{"compound": "Nb₃KO₈", "space_group": "Cmcm, No. 63", "method": "vdW-DF-cx", "E_form [eV/atom]": -2.71}
{"compound": "Pb₂KCl₅", "space_group": "P2₁/c, No. 14", "method": "HSE06", "remark": "it relaxed far from the starting structure", "elastic modulus C33 [GPa]": 36.7, "elastic modulus C44 [GPa]": 10.9, "elastic modulus C66 [GPa]": 12.2}
{"compound": "2H-MoSe₂", "method": "rVV10", "theoretical bandgap [eV]": 0.78, "experimental value": "band gap 1.1 eV (n-type)"}
{"compound": "BiTl₂P₂S₇", "space_group": "C2/c, No. 15", "method": "PBE0", "a-axis lattice constant [Å]": 23.445, "lattice parameter b [Å]": 6.787, "lattice parameter c [Å]": 19.239, "angle β between lattice vectors a and c [deg]": 120.15}
{"compound": "GaSm₄SbS₉", "space_group": "Aea2, No. 41", "method": "vdW-DF-cx", "a-axis lattice constant [Å]": 13.595, "lattice parameter b [Å]": 13.881, "lattice parameter c [Å]": 14.110, "experimental value": "a = 13.64, b = 13.983, c = 14.166 Å (293 K, diffraction, on the paper's own axes)"}
{"compound": "B2 AlCo", "space_group": "Pm-3m, No. 221", "method": "HSEsol", "remark": "in its own antiferromagnetic order", "net magnetization [μB/atom]": 0.00}
{"compound": "ScF₃", "space_group": "Pm-3m, No. 221", "method": "HSE06+D3", "elastic modulus C33 [GPa]": 262, "elastic modulus C44 [GPa]": 18.8, "elastic modulus C66 [GPa]": 18.8}
{"compound": "L21 AlZrPd₂", "method": "r2SCAN+D4", "a-axis lattice constant [Å]": 6.408, "experimental value": "a = 6.394 Å (polycrystal, powder X-ray diffraction)"}
{"compound": "CsCl-type NiTi", "method": "BLYP", "elastic modulus C33 [GPa]": 159, "elastic modulus C44 [GPa]": 36.5, "elastic modulus C66 [GPa]": 36.5, "experimental value": "C44 40 GPa (B2)"}
{"compound": "YAG (Y3Al5O12)", "space_group": "Ia-3d", "method": "LDA", "compression modulus [GPa]": 194, "experimental value": "bulk modulus 180 GPa"}
{"compound": "MnPd", "space_group": "Pm-3m", "method": "PBE+D3", "atomic volume [Å^3/atom]": 14.1, "experimental value": "volume 15.63 Å³/atom (diffraction)"}
{"compound": "HfB₂O₅", "space_group": "P2₁/c, No. 14", "method": "LAK", "E_form [eV/atom]": -3.01}
{"compound": "ZnCs₂Ge₃S₈", "space_group": "P2₁/c, No. 14", "method": "r2SCANh", "remark": "it relaxed far from the starting structure", "theoretical min. direct gap [eV]": 3.27}
{"compound": "diamond-cubic Ge", "space_group": "Fd-3m, No. 227", "method": "vdW-DF3-opt2", "compression modulus [GPa]": 62, "experimental value": "bulk modulus 75 GPa (diamond, 300 K)"}
{"compound": "hexagonal GaPtMn", "space_group": "P6₃/mmc, No. 194", "method": "MS2", "E_form [eV/atom]": -0.56}
{"compound": "FePS₃", "space_group": "C2/m, No. 12", "method": "vdW-DF2", "atomic volume [Å^3/atom]": 21.5, "experimental value": "volume 19.57 Å³/atom (diffraction)"}